formula & symmetry & system & method & remark & result & experimental value \\
\hline
niningerite (MgS) & - & uniaxial [001] strain of +1% & HSE06@PBE & - & theoretical direct gap Eg,dir 4.870 eV & - \\
NbRuNiAl & P4mm & - & GGA-PBE & - & DOS within ~0.2 eV of EF 0.858 states/eV per atom; Fermi-surface average of vF 3.434 10⁵ m/s & - \\
fcc Ca & Fm-3m & biaxial ε∥ = +1%, (111) plane & r²SCAN & doubtful & isotropically averaged Drude plasma energy 4.708 eV; Drude ħω_p (ab-plane component) 4.665 eV & - \\
LaInGe & P63/mmc & - & GGA-PBEsol & - & DOS within ~0.2 eV of EF 0.313 states/eV per atom; Hill-averaged shear modulus GH 33.34 GPa; Young's modulus E in the Hill approximation 85.29 GPa; isotropically averaged Drude plasma energy 2.886 eV; Drude ħω_p (ab-plane component) 3.023 eV; intraband plasma frequency ωp (E ∥ c) 2.591 eV & - \\
rock-salt YS & - & - & DFT-LDA & without LO-TO splitting & ω_max(Γ) 310 1/cm & - \\
NbCu2Ir & P4/mmm & - & r²SCAN & - & elastic stiffness constant C13 173.4 GPa; elastic stiffness constant C33 215.0 GPa; elastic stiffness constant C44 72.39 GPa; isotropically averaged Drude plasma energy 5.566 eV; Drude ħω_p (ab-plane component) 6.243 eV; intraband plasma frequency ωp (E ∥ c) 3.872 eV & - \\
GeSi3 & P-4m2 & - & GGA-PBEsol & - & θD from the mean sound velocity 522.1 K & - \\
full-Heusler HfNi2Sn & - & - & MS2 & - & atomic volume 14.8 Å3/atom & volume 15.19 Å³/atom (diffraction) \\
AuCd & Pmma & in the MgCd lattice & AM05 & - & DOS within ~0.4 eV of EF 0.305 states/eV per atom & - \\
TaRuAgAl & I-4m2 & - & PET-OMat-S (machine-learned potential) & - & frequency of the lowest Γ-point optical mode (negative values denote imaginary frequencies) 74.89 1/cm & - \\
bcc Li & - & - & optB88-vdW & - & DOS within ~0.2 eV of EF 0.481 states/eV per atom; Fermi-surface average of vF 8.336 10⁵ m/s; isotropically averaged Drude plasma energy 6.718 eV; direction-averaged ρλ 9.386 10⁻¹⁶ Ω m² & plasma energy 6.4 eV (Drude fit to optical data) \\
TaWAl4 & P4/mmm & - & PET-MAD-S 1.6 (machine-learned potential) & - & atomic volume 15.5 Å3/atom & - \\